First-principles data

GGA-PBEsol run on SrZnO2 in Cmcm finished: calculated band gap = 2.12 eV; vs measured: SrZnO2 (Pnma): band gap = 3.95 eV (nanostructure, optical absorption edge)
HSE run on Ti6IrBi in Pm-3, +0.5% biaxial strain in the (001) plane finished: calculated band gap = 0.00 eV